Task: estimate the r²SCAN+D4 result for CdI2-type silicon(IV) sulfide.
Answer: E_f -0.65 eV per atom
In the lab, SiS2 (Ibam) shows a formation enthalpy of -250.6 kJ/mol (298 K).

Task: estimate the r²SCAN+rVV10 result for BaPbSe2SnTe (No. 156).
Answer: E_f -1.08 eV per atom

Task: estimate the r2SCAN meta-GGA result for GdH3LuO3Sc (No. 44).
Answer: E_f -2.39 eV per atom

Task: estimate the r2SCAN meta-GGA result for BaGaNiO (No. 129).
Answer: E_f -1.43 eV per atom

Task: estimate the r2SCAN meta-GGA result for B2HSeV5 (No. 140).
Answer: E_f -0.66 eV per atom

Q: What does HSE06 hybrid DFT give for Ba2O7Ra2 (No. 129)?
A: The E_f is -1.93 eV per atom.

Task: estimate the HSE06 hybrid DFT result for Pb3ZrO8 (C2/c).
Answer: E_f -1.44 eV per atom

Task: estimate the r2SCAN meta-GGA result for tetragonal yttrium oxide fluoride (No. 129).
Answer: E_f -4.19 eV per atom
In experiments on YOF (R-3m), the formation enthalpy is -1235 kJ/mol (powder, 298 K, oxide melt drop solution calorimetry).

Task: estimate the r²SCAN+rVV10 result for Na2CaCu2Ge2Se6 (C2).
Answer: E_f -0.84 eV per atom

Q: What does r2SCAN meta-GGA give for KN2Se2Zr2 (No. 166)?
A: The E_f is -1.55 eV per atom.

Q: What does r2SCAN meta-GGA give for Mn6ScSn7 (No. 8)?
A: The E_f is -0.06 eV per atom.

Q: What does r2SCAN meta-GGA give for Ge2Pb3Se6 (No. 167)?
A: The E_f is -0.48 eV per atom.

Task: estimate the r2SCAN meta-GGA result for S7TaY3 (No. 186).
Answer: E_f -1.90 eV per atom

Q: What does r2SCAN meta-GGA give for Hf2N2Te (No. 137)?
A: The E_f is -1.67 eV per atom.

Task: estimate the HSE06 hybrid DFT result for La2GeO4S (Pbcm).
Answer: E_f -2.76 eV per atom

Q: What does r2SCAN meta-GGA give for SiTc2W7 (No. 123)?
A: The E_f is -0.11 eV per atom.